Calculated properties

Task: estimate the DFT (PBE) result for FeAl (Pm-3m) (remark: without LO-TO splitting).
Answer: highest Γ-point phonon frequency 344 cm-1

Q: What does PBE+D3(BJ) give for InGaAl4P6 (C222) ([010] axis strained uniaxially by +1.5%)?
A: The hole conductivity effective mass (directional harmonic mean) is 0.298 m0.

Q: What does CHGNet 0.3.0 (machine-learned potential) give for LaCu4Ni (Cmmm) ((001) biaxial strain, ε = -2%)?
A: The strain energy per atom is 5.476 meV atom⁻¹ and the direction-averaged in-plane stress σip (positive for tension) is -2.958 GPa.

Q: What does rev-vdW-DF2 give for Mo4SeTe7 (P3m1)?
A: The formation energy is -0.30 eV per atom.

Q: What does DFT-LDA give for L11 PtCu (R-3m) ((0001) biaxial strain, ε = -1%)?
A: The N(E) within ~0.2 eV of EF is 0.373 states/eV per atom, the average Fermi velocity is 8.213 10⁵ m/s and the direction-averaged in-plane stress σip (positive for tension) is -5.334 GPa.

Q: What does PBE+U give for EuIr2Ga2 (P4/nmm)?
A: The highest spin magnetic moment among all atomic sites is 6.690 Bohr magnetons.

Task: estimate the r2SCAN meta-GGA result for HfNb7C2N6 (Pmm2) (-3.6% biaxial strain in the (100) plane).
Answer: volume 10.4 Å³ per atom

Q: What does DFT (PBEsol) give for PtNi3Ge2Si2 (Pm) ((100) biaxial strain, ε = +2.4%)?
A: The lattice parameter a is 5.189 angstrom, the unit-cell edge length b is 3.539 angstrom, the length of lattice vector c is 5.920 angstrom, the calculated density is 8.744 g/cm³, the average nearest-neighbor distance ⟨dNN⟩ is 2.332 angstrom and the shortest Ge–X distance (X in the first shell) is 2.386 angstrom.

Task: estimate the r²SCAN+D3(BJ) result for MoReSe4 (Cm).
Answer: calculated density 8.139 g/cm³, average nearest-neighbor distance ⟨dNN⟩ 2.504 angstrom, lattice parameter a 13.16 angstrom, unit-cell edge length b 3.263 angstrom, length of lattice vector c 5.749 angstrom and lattice angle β of the conventional cell 98.67 degrees

Task: estimate the r2SCAN meta-GGA result for MgZnO2 (P4mm) ([001] axis strained uniaxially by -1.5%).
Answer: calculated smallest valence-to-conduction band gap at the same k-point 3.752 eV
Experimentally, MgZnO2 (alloy, P63mc) has a band gap of 4.5 eV (film).

Q: What does DFT-LDA give for ZnSn3O4 (P4mm) (at 2 GPa) (remark: doubtful)?
A: The me* is 0.37 m0.

Q: What does PET-OMAD-S (machine-learned potential) give for 6H-SiC (P6_3mc) (initially P63mc, polymorph 2)?
A: The ΔE relative to R3m is -0.59 meV atom⁻¹.

Q: What does DFT (PBEsol) give for Co3NiSi8 (Cmmm) ([010] axis strained uniaxially by +1%)?
A: The volume is 12.6 Å³ per atom.

Q: What does DFT (PBE) give for GaZn (P-6m2) (keeping the CdZn lattice)?
A: The calculated bandgap is 0.00 eV.

Task: estimate the PBE+D3(BJ) result for 1T-PtSe2 ((0001) biaxial strain, ε = +0.8%).
Answer: calculated bandgap 0.00 eV
In experiments on PtSe2 (1T, P-3m1), the band gap is 0.62 eV (film, bilayer, scanning tunneling spectroscopy).

Q: What does r²SCAN+rVV10 give for WMo3S8 (Pmm2)?
A: The lattice parameter a is 3.175 angstrom, the unit-cell edge length b is 12.44 angstrom, the length of lattice vector c is 5.500 angstrom, the calculated density is 5.569 g/cm³ and the average nearest-neighbor distance ⟨dNN⟩ is 2.404 angstrom.

Task: estimate the AM05 result for TiAu2 (I4/mmm).
Answer: net magnetization 0.00 Bohr magnetons per atom

Task: estimate the PET-OMAD-S (machine-learned potential) result for Cd3HgSTe3 (Pm).
Answer: lowest Γ-point phonon frequency excluding acoustic modes (imaginary reported as negative) 21.68 cm-1

Q: What does SevenNet-0 (machine-learned potential) give for FeNi2 (Cmcm)?
A: The formation energy is -0.05 eV per atom.

Task: estimate the DFT (PBE) result for NaLiTa2O4 (P-3m1) ((0001) biaxial strain, ε = +1.6%).
Answer: lattice parameter a 2.988 angstrom, length of lattice vector c 11.10 angstrom, calculated density 8.821 g/cm³, average nearest-neighbor distance ⟨dNN⟩ 2.190 angstrom, shortest Ta–X distance (X in the first shell) 2.171 angstrom and maximum distance from Ta to its first-shell neighbors 2.175 angstrom

Q: What does DFT (PBE) give for Co3AuSb8 (R-3)?
A: The lattice parameter a is 9.170 angstrom and the length of lattice vector c is 10.69 angstrom.

Task: estimate the PBE0 result for TiSiC2 (P6_3mc).
Answer: calculated smallest valence-to-conduction band gap at the same k-point 2.759 eV

Q: What does PET-OMat-S (machine-learned potential) give for ZrSi5C2Ge4 (Cm)?
A: The bulk elastic modulus is 88 GPa.

Task: estimate the SevenNet-l3i5 (machine-learned potential) result for Ni8As6BiSb (Fmm2) ([001] axis strained uniaxially by -3%).
Answer: strain energy per atom 3.317 meV atom⁻¹ and longitudinal stress in uniaxial tension (+) or compression (−) -2.298 GPa